Simulation summary

Formula	Symmetry	System	Method	Atomic volume [Å³ per atom]	lab value
CaPtGa6	#123	-0.5% equibiaxial strain in (001)	GGA-PBEsol	18.8	-
hcp hafnium	#194	-	r²SCAN	22.2	volume = 22.35 Å³/atom (diffraction)
IrCuAl2	#67	under 6 GPa pressure	SevenNet-0 (machine-learned potential)	13.2	-
CClN	#107	under 1.5 GPa pressure	r²SCAN+D3(BJ)	20.0	CClN (Pmmn) at ambient pressure: volume = 21.63 Å³/atom (diffraction)
Hf2Mn4Al3	#164	spin polarization neglected	r²SCAN	13.9	-
SnSi2O6	#21	-	MACE-MPA-0 (machine-learned potential)	16.5	-
BeZn3Se4	#215	uniaxial [001] strain of -3%	r²SCAN	21.1	-
CsZn2I5	#5	-	AM05	45.1	-
Ta2Au2C	#166	-	BEEF-vdW	15.8	-
MgZn6Se5Te2	#160	-0.8% equibiaxial strain in (0001)	GGA-PBEsol	24.2	-
lithium metaaluminate	#122	-	LDA	9.8	LiAlO2 (P41212): volume = 10.52 Å³/atom (diffraction)
In2Ga3AlAs6	#1	-	GGA-PBEsol	24.5	-
ordered TaTe1.75S0.25	#6	+1.5% equibiaxial strain in (001)	r²SCAN+D3(BJ)	26.5	-
MnFe3Si4	#146	+0.8% equibiaxial strain in (0001)	MACE-MPA-0 (machine-learned potential)	11.2	-
CuInSi2O6	#146	-	GGA-PBEsol	9.8	-
Ag2As2S7	#12	-	GGA-PBEsol	23.1	-